PBE run on barium monoferrite (BaFe2S4) in I4/m, +2.4% biaxial strain in the (001) plane finished: magnetic moment = 0.00 μB/atom
PET-OMat-S+D3(BJ) (machine-learned potential) run on monoclinic ZnWO₄, +2% biaxial strain parallel to (100) finished: volume = 11.6 Å³/atom [expt.: unstrained ZnWO4 (P2/c): volume = 11.03 Å³/atom (diffraction)]
r2SCAN run on ZrPt₃Si₂Ge₂ in Pm, #6 finished: formation energy = -0.53 eV/atom
revPBE run on Pb2HfTiO6 in P4/mmm (remark: doubtful) finished: electron effective mass = 0.76 m_e
PET-OMat-S (machine-learned potential) run on Sm₂YCdZn₄ in R-3m, #166, -3% strain along [0001], no Poisson relaxation finished: energy relative to the unstrained cell = 6.619 meV/atom, uniaxial stress, positive in tension = -3.288 GPa
LDA run on ordered Ga₀.₅Al₀.₅Sb₀.₇₅As₀.₂₅ in C2, #5 finished: calculated band gap = 0.17 eV
MACE-MPA-0+D3(BJ) (machine-learned potential) run on Pb₃HfTi₂O₉ in Cm, #8 finished: lowest optical phonon at the zone centre (negative if imaginary) = 30.93 cm⁻¹
PET-MAD-S 1.6 (machine-learned potential) run on GaP in R-3m, #166 finished: shear modulus (Hill average) = 50.71 GPa, Young's modulus (Hill average) = 124.8 GPa, energy relative to the Pa-3 structure = -55.41 meV/atom, Poisson's ratio (Hill average) = 0.231, Vickers hardness (empirical estimate) = 7.657 GPa, longitudinal speed of sound in a polycrystal = 5.930 km/s [expt.: GaP (F-43m): shear modulus = 56.5 GPa, Young's modulus = 139 GPa (polycrystal, 298 K), Poisson's ratio = 0.31 (single crystal), Knoop hardness = 9.45 GPa (25 g load, varies by ±1550 MPa with indenter orientation), longitudinal speed of sound = 6.32 km/s (298 K)]
PBEsol run on ScGa₂AlO₆ in Cm, #8 finished: calculated smallest direct gap = 3.275 eV
PBEsol run on InHgO in Pmmm, #47, at 15 GPa finished: volume = 16.4 Å³/atom
PBEsol run on PbSi₅ in C2/m, #12, +1% biaxial strain parallel to (010) finished: lattice constant a = 17.72 Å, lattice constant b = 3.966 Å, lattice constant c = 8.082 Å, density = 4.176 g/cm³, mean distance to the nearest neighbour = 2.401 Å, shortest distance from Pb to its first shell of neighbours = 2.615 Å
HSE06@PBE run on MgHgSe2 in P3m1 finished: calculated smallest direct gap = 1.168 eV